Computed values

Task: estimate the GAM result for a neutral copper antisite on the ytterbium site (Cu_Yb) in YbCu₂ (P6₃/mmc, hexagonal) (36-atom cell) (remark: doubtful).
Answer: density of states within about 0.4 eV of the Fermi level 0.433 states/eV per atom

Q: What does WC give for HgZnSSe(110) (P222₁, orthorhombic) (4.1 Å film) (remark: doubtful: it includes the strain energy of another functional's geometry)?
A: The surface energy is 0.22 J/m².

Task: estimate the GGA-PBEsol result for AgZnGa (P3m1).
Answer: density of states within about 0.4 eV of the Fermi level 0.331 states/eV per atom

Q: What does HSE06 hybrid DFT give for ordered Sn₁.₅Ge₀.₅O₃ (R3, rhombohedral)?
A: The onset of strong absorption (10 per μm) is 3.878 eV, the reflectance at 589 nm is 12.87 %, the refractive index at 589 nm is 2.119, the extinction coefficient at 589 nm is 0.000, the refractive index at 193 nm is 1.831 and the extinction coefficient at 193 nm is 0.821.

Task: estimate the vdW-DF-cx result for TiNbRu₃Al(010) (Amm2, orthorhombic) (4.3 Å film).
Answer: theoretical band gap 0.00 eV

Q: What does r²SCAN+rVV10 give for a selenium atom occupying a tellurium lattice site (Se_Te) (site 6 of 7) in ordered WS₀.₂₅Te₁.₇₅ (Pm, monoclinic) (1 in 14)?
A: The lattice constant a is 6.014 Å, the lattice constant b is 3.473 Å, the lattice constant c is 14.09 Å, the mean distance from the doped site to its 3 nearest neighbours is 2.549 Å and the change in volume per atom is -1.184 %.

Q: What does BEEF-vdW give for ordered Sc₄.₅In₁.₅N (P3̄m1, trigonal)?
A: The density of states within about 0.4 eV of the Fermi level is 0.840 states/eV per atom.

Q: What does r2SCAN meta-GGA give for La₆SbBi₂As₃ (C2, monoclinic)?
A: The density of states within about 0.4 eV of the Fermi level is 0.142 states/eV per atom.

Task: estimate the MACE-MPA-0 (machine-learned potential) result for Ti₃MoC₄ (R3̄m, rhombohedral).
Answer: elastic constant C44 230.0 GPa, Poisson's ratio (Hill average) 0.224, longitudinal speed of sound in a polycrystal 9.796 km/s, transverse speed of sound in a polycrystal 5.846 km/s and elastic Debye temperature 888.4 K

Q: What does r²SCAN+D3(BJ) give for a neutral Nb vacancy (site 6 of 8) in Nb4AsP3 (Pm) (32-atom cell, from the pure elements)?
A: The formation energy is 4.69 eV.

Task: estimate the HSE06 hybrid DFT result for SnSi₃C₂Ge₂ (Fmm2, orthorhombic) (remark: doubtful).
Answer: density of states within about 0.4 eV of the Fermi level 0.205 states/eV per atom

Task: estimate the r²SCAN-L result for a neutral chromium antisite on the silicon site (Cr_Si) in Nb₂Cr₃Si (R3̄m, rhombohedral) (24-atom cell, from the pure elements).
Answer: formation energy 1.84 eV

Q: What does DFT-LDA give for YMn₂Ge₂ (I4/mmm, tetragonal)?
A: The density of states within about 0.4 eV of the Fermi level is 0.886 states/eV per atom, the spin polarisation near the Fermi level is -17.41 % and the largest spin moment on one atom is 3.322 μB.
In the lab, it shows an ordered moment of 2.23 μB (for Mn, 2 K, neutron powder diffraction).

Q: What does HSE06+D3(BJ) give for a neutral niobium antisite on the molybdenum site (Nb_Mo) in NbWMoS₆ (P3m1, trigonal) (36-atom cell)?
A: The density of states within about 0.4 eV of the Fermi level is 0.283 states/eV per atom.

Task: estimate the GGA-PBEsol result for CoPdNi₂ (P4/mmm, tetragonal).
Answer: magnetic moment 0.80 μB per atom

Q: What does GGA-PBEsol give for a hafnium atom occupying a zirconium lattice site (Hf_Zr) (next to 6 C) in Zr₈In₂C₃N₃ (P3̄m1, trigonal) (1 in 24)?
A: The substitution energy is -0.11 eV.